| Crystal | Symmetry | measured | Theory | Remark | Result |
|---|---|---|---|---|---|
| AgAlF$_5$ | C2/c | - | r²SCAN | - | theoretical density 4.24 g/cm³; energy above the convex hull of competing phases 61 meV/atom; E$_{coh}$ 4.27 eV per atom |
| CsLuSn | P4/nmm | - | r²SCAN | - | atomic volume 42 Å3/atom |
| LuF$_3$ | Cmcm | LuF3 (Pnma): density = 8.33 g/cm³ (given as specific gravity) | r2SCANh | - | calculated E$_g$^dir 9.83 eV; theoretical density 8.50 g/cm³; energy above the convex hull of competing phases 33 meV/atom |
| LiGdMgSn | F-43m | - | r²SCAN | - | maximum local magnetic moment 7.45 Bohr magnetons; spontaneous magnetization 0.00 T; absolute value of the spin polarization at E$_F$ 0.0 %; energy of the lowest non-ferromagnetic order relative to the ferromagnetic state -93 meV per magnetic atom |
| LiTl$_2$YCl$_6$ | Fm-3m | - | HSE06 | - | atomic volume 28 Å3/atom |
| Ba$_2$PdF$_6$ | Cmce | - | HSE06 | - | calculated E$_g$^dir 4.12 eV |
| Li$_2$V(PO$_4$)F$_2$ | Pc | - | r2SCAN+U | - | atomic volume 10 Å3/atom |
| Sc$_4$CoC$_2$O | P6$_3$/mmc | - | PBEsol | the magnetic order is undecided | total magnetic moment per atom 0.0 μB/atom |
| ordered NaBr$_{1.5}$Cl$_{0.5}$ | R-3m | - | r²SCAN | - | total magnetic moment per atom 0.0 μB/atom |
| TiFeAs | P4/nmm | - | PBEsol | - | atomic volume 13 Å3/atom |
| LiB$_3$O$_5$ | C222$_1$ | - | r²SCAN | - | electronic part of the relative permittivity at the r²SCAN level 3.01 |
| Mn$_5$PtSn$_2$ | P4/mmm | - | r²SCAN | - | maximum local magnetic moment 4.05 Bohr magnetons; spontaneous magnetization 0.00 T; absolute value of the spin polarization at E$_F$ 0.0 %; energy of the lowest non-ferromagnetic order relative to the ferromagnetic state -134 meV per magnetic atom |
| Sc$_2$ZrAs$_2$Se$_2$ | R3m | - | r2SCAN+rVV10 | - | ΔE$_f$ -1.6 eV per atom |
| Mn$_2$Co$_4$SnSb | I4$_1$/amd | - | PBE | - | calculated bandgap 0.0 eV |
| Li3Ag2F6 | P1 | - | r²SCAN | - | atomic volume 12 Å3/atom |
| Mg$_2$GeSe$_4$ | I-42m | Mg2GeSe4 (orthorhombic, Pnma): band gap = 2.02 eV (single crystal) | HSE06 | - | calculated bandgap 3.0 eV |
| TlTaOCl4 | C2/m | - | r2SCAN+rVV10 | - | theoretical density 5.46 g/cm³; E$_{coh}$ 4.55 eV per atom |
| FeTiO$_3$ | P-1 | FeTiO3 (R-3): volume = 10.53 Å³/atom (diffraction) | r2SCAN+U | - | atomic volume 11 Å3/atom |
| CoF | P1 | - | r2SCAN+U | - | total magnetic moment per atom 0.0 μB/atom |
| Cs$_3$Au$_4$Ga | Pmmn | - | r²SCAN | - | atomic volume 38 Å3/atom |
| Cu$_2$PdCl$_6$ | C2/m | - | r2SCAN+rVV10 | - | atomic volume 22 Å3/atom |
| Na$_4$HgSb$_2$ | R-3m | - | r2SCAN+rVV10 | - | total magnetic moment per atom 0.0 μB/atom |
| CsCr2F5 | C2/c | - | r2SCAN+U | - | atomic volume 17 Å3/atom |
| Ni2MnF6 | P42/mnm | - | a study of an altermagnet's splitting in HSE06 (with PBE+U's k-mesh correction) | - | average altermagnetic spin splitting (HSE06) 0.052 eV |